Calculated properties

crystal	symmetry	functional	volume [Å³/atom]	measured
PrTb3	P63/mmc	r2SCAN	34.0	-
CaTh4Bi5	Immm, no. 71	r2SCAN	34.3	-
CuCd2BS4	I-4, no. 82	r2SCAN	19.0	-
Sb2O3	P212121	HSE06+D3	15.5	Sb2O3 (Fd-3m): volume = 17.10 Å³/atom (diffraction)
beta-TaON	P21/c	HSE06+D3	10.4	volume = 10.76 Å³/atom (diffraction)
Pt5AlSb	P4/mmm	r2SCAN	16.7	-
cryolite-type trisodium hexafluorochromate	-	r²SCAN+U	12.1	volume = 12.39 Å³/atom (diffraction)
CaLaMgTaO6	Pc, no. 7	r2SCAN	12.3	-
Li2CaGeO4 (lithium calcium germanate)	I-42m, no. 121	r2SCAN	10.8	volume = 10.89 Å³/atom (diffraction)
Ag2Nb4O11	Cc, no. 9	r2SCAN	12.2	volume = 12.12 Å³/atom (diffraction)
GaTaN2	P63/mmc, no. 194	r2SCAN	10.0	-
LiCr(CO3)2	R-3, no. 148	r²SCAN+U	9.0	-
Ca4Ni2RuC5	C2/m, no. 12	r2SCAN	16.1	-
La4Pt3Ag	Pmm2	r2SCAN	26.1	-
Sr9Pb3O2	P-3m1, no. 164	r2SCAN	31.0	-
Na2Sb4O7	C2/c, no. 15	r²SCANh	18.2	volume = 17.61 Å³/atom (diffraction)
cubic double perovskite strontium aluminum niobate	-	r2SCAN	11.8	-
B20 RuGe	P213	r2SCAN	14.4	-
Tm2Mo3Si4	P21/c, no. 14	r2SCAN	16.4	-
TiV3	Cmmm, no. 65	r2SCAN	14.5	-
Cu2ZnIn2S5	C2221, no. 20	r2SCAN	20.8	-
Hg3BeSe4	I-42m	HSEsol	24.8	-
CdSnTeO6	P312, no. 149	HSE06	13.0	-
Li2Cd2O3	C2/m, no. 12	r2SCAN	11.8	-